Simulation summary

When CrB-type LaGa is calculated with r2SCAN, the density is 6.18 g/cm3, the energy above the lowest-energy combination of other phases is -21 meV atom⁻¹, the cohesion energy is 4.08 eV per atom and the density of states at the Fermi level is 0.65 per eV per atom.

When Sr₂TiVO₆ in P4/mmm is calculated with r2SCAN, the density is 5.29 g/cm3, the energy above the lowest-energy combination of other phases is 8 meV atom⁻¹ and the density of states at the Fermi level is 0.18 per eV per atom.

When ScCoSi₂ in Pnma is calculated with PBE, the formation energy from the elements is -0.7 eV per atom.

We ran PBE on LiMnNiSn in F4̄3m and found that its maximum atomic magnetic moment μ_max is 3.66 Bohr magnetons, its magnetization is 0.79 T, its magnitude of the spin polarisation P at the Fermi energy is 8 % and its energetic preference for ferromagnetism over the lowest-lying alternative ordering is 55.6 meV per magnetic atom.

When BeWN₂ in Pnnm is calculated with r2SCANh, the formation energy from the elements is -0.9 eV per atom.

When Rb₂VRh₃As₄ in P4₂/mcm is calculated with r2SCAN+rVV10, the net magnetization is 0.0 μ_B/atom.

We ran r2SCAN on V₄InGeC₂ in P6̄m2 and found that its density is 6.91 g/cm3, its energy above the lowest-energy combination of other phases is 18 meV atom⁻¹, its cohesion energy is 5.51 eV per atom and its density of states at the Fermi level is 0.52 per eV per atom.

When HgIBr in Pca21 is calculated with HSE06, the calculated VBM–CBM gap is 3.0 eV. In experiments on HgIBr (alloy, Cmc21), the band gap is 2.7 eV (approximate absorption edge from UV-vis diffuse reflectance).

When MnTiO₄ in Pmn2₁ is calculated with r2SCAN, the calculated minimum direct energy gap is 1.44 eV.

When Cr2TiO5 in Cc is calculated with a test of r2SCAN+U's magnetic order (no splitting calculated), the mean AM spin splitting at the HSE06 level is 0.000 eV.

We ran r2SCAN+rVV10 on KLaPt₂O₆ in C2/m and found that its calculated minimum direct energy gap is 1.75 eV.

We ran PBE on LaNi2Sn2 in P21/m and found that its calculated VBM–CBM gap is 0.0 eV.